Calculated properties

With rev-vdW-DF2, we obtain for MnPS₃ (manganese thiophosphate) (C2/m, monoclinic) a density of 3.253 g/cm^3, an avg. NN distance r_NN of 2.138 Å, a cell length a of 6.633 Å, a lattice parameter b of 9.584 Å, a unit cell dimension c of 6.212 Å and a β (conventional cell) of 109.7 deg. Experimentally, it has a = 6.077, b = 10.55, c = 6.805 Å (monoclinic layered, powder XRD, on the paper's own axes). With DFT-PBE, we obtain for RuPdGeSi (P4mm) a density of 8.868 g/cm^3, an avg. NN distance r_NN of 2.570 Å, a cell length a of 2.958 Å, a unit cell dimension c of 6.596 Å and a ⟨d⟩ from the Pd site to its 13 NNs of 2.819 Å. Calculations on InN (F-43m) (-1.5% uniaxial strain along [110]) with DFT-PBEsol yield a density of 6.930 g/cm^3, an avg. NN distance r_NN of 2.155 Å, a d_min(In–first shell) of 2.155 Å, a distance from indium to the furthest atom in its first coordination sphere of 2.158 Å and a mean transverse strain ε_trans of 0.476 %. In experiments on unstrained InN (cubic, F-43m), the density is 6.97 g/cm³ (X-ray). Calculations on CsW₂N₆ (Fd-3m, cubic) with DFT-PBE yield a density of 6.284 g/cm^3, an avg. NN distance r_NN of 2.145 Å, a cell length a of 10.73 Å and a ⟨d⟩ from the N site to its 2 NNs of 1.983 Å. With rev-vdW-DF2, we obtain for GeSn₅O₆ (P4mm, tetragonal) a density of 6.094 g/cm^3, an avg. NN distance r_NN of 2.210 Å, a cell length a of 3.807 Å, a unit cell dimension c of 14.33 Å and a ⟨d⟩ from the Ge site to its 4 NNs of 2.134 Å. Calculations on LiAsZr₂O₆ (P4/mmm, tetragonal) with DFT-PBE yield a density of 4.333 g/cm^3, an avg. NN distance r_NN of 2.206 Å, a cell length a of 4.091 Å, a unit cell dimension c of 8.251 Å and a ⟨d⟩ from the As site to its 12 NNs of 2.757 Å. With rev-vdW-DF2, we obtain for Pb₄S₂SeTe (Pm, monoclinic) a density of 7.703 g/cm^3, an avg. NN distance r_NN of 2.945 Å, a cell length a of 4.387 Å, a lattice parameter b of 4.356 Å, a unit cell dimension c of 12.40 Å and a β (conventional cell) of 90.47 deg. With DFT-PBE, we obtain for Sn₅S₂SeTe₂ (I4mm, tetragonal) a density of 5.555 g/cm^3, an avg. NN distance r_NN of 2.849 Å, a cell length a of 4.338 Å, a unit cell dimension c of 31.52 Å and a mean first-shell distance at the Sn site of 3.059 Å. Calculations on alpha-nickel sulphide (P6₃/mmc, hexagonal) (relaxed from P63mc) with DFT-PBE yield a density of 5.630 g/cm^3, an avg. NN distance r_NN of 2.378 Å, a cell length a of 3.452 Å, a unit cell dimension c of 5.189 Å and a minimum Ni–neighbor distance d_min of 2.378 Å. Experimentally, NiS (P63/mmc) has a density of 5.5 g/cm³ (NiAs type) and a = 3.439, c = 5.348 Å (NiAs type). Calculations on Y₃TlZnP₄ (P-43m, cubic) ((001) in-plane biaxial strain of -1.6%) with DFT-PBE yield a density of 4.081 g/cm^3, an avg. NN distance r_NN of 2.633 Å, a d_min(Zn–first shell) of 2.495 Å, a distance from zinc to the furthest atom in its first coordination sphere of 2.495 Å and a strain perpendicular to the (001) plane of 1.608 %. Calculations on IrCuAl₄ (I422, tetragonal) with DFT-PBE yield a density of 6.535 g/cm^3, an avg. NN distance r_NN of 2.569 Å, a cell length a of 6.075 Å, a unit cell dimension c of 5.008 Å and a ⟨d⟩ from the Ir site to its 10 NNs of 2.582 Å. With DFT-PBE, we obtain for AlTaO₄ (aluminum orthotantalate) (Cmc2₁, orthorhombic) a density of 6.142 g/cm^3, an avg. NN distance r_NN of 1.851 Å, a cell length a of 3.635 Å, a lattice parameter b of 16.12 Å, a unit cell dimension c of 5.018 Å and a ⟨d⟩ from the Al site to its 7 NNs of 2.237 Å. When AlTaO4 (alumotantite, Pbcn) is measured, the density is 7.47 g/cm³.